Calculated properties

Li4Au2InSn in I-42d, tetragonal
functional: DFT-r2SCAN
cell volume per atom: 17.0 Å3/atom

NaBe4P3 in R-3m, rhombohedral
functional: r2SCAN+rVV10
cell volume per atom: 14.3 Å3/atom

YBr3Cl6 in R-3, rhombohedral
functional: r2SCAN+rVV10
cell volume per atom: 30.9 Å3/atom

MgAu2Ga in Fm-3m
functional: DFT-r2SCAN
cell volume per atom: 17.0 Å3/atom
lab value: MgAu2Ga (P63/mmc): volume 17.91 Å³/atom (297 K, diffraction)

YNiCu4 in P-6m2, hexagonal
functional: r2SCAN+rVV10
cell volume per atom: 14.0 Å3/atom

Rb2GeTeSe2 in C2/m, monoclinic
functional: r2SCAN+rVV10
cell volume per atom: 35.6 Å3/atom

ScNi4In in F-43m, cubic
functional: r2SCAN+rVV10
cell volume per atom: 13.2 Å3/atom

HfRuP in Pnma, orthorhombic
functional: DFT-r2SCAN
cell volume per atom: 14.9 Å3/atom

Tl2MgHfS4 in C2/c, monoclinic
functional: r2SCAN+rVV10
cell volume per atom: 22.8 Å3/atom

LaBC5 in Amm2, orthorhombic
functional: DFT-r2SCAN
cell volume per atom: 11.0 Å3/atom

Y2CdH2 in I4/mmm, tetragonal
functional: DFT (LDA)
cell volume per atom: 16.2 Å3/atom

SrLa2Ga2O7 in I4/mmm, tetragonal
functional: DFT-r2SCAN
cell volume per atom: 12.8 Å3/atom

PoO2 in Pbcn
functional: DFT-r2SCAN
cell volume per atom: 15.6 Å3/atom
lab value: PoO2 (Fm-3m): volume 14.93 Å³/atom (diffraction)

Ta2BP in P63/mmc
functional: DFT-r2SCAN
cell volume per atom: 14.0 Å3/atom

Lu2RhIr in P4/mmm, tetragonal
functional: DFT-r2SCAN
cell volume per atom: 18.5 Å3/atom

Mo3C2 in Pmn21, orthorhombic
functional: DFT-r2SCAN
cell volume per atom: 11.7 Å3/atom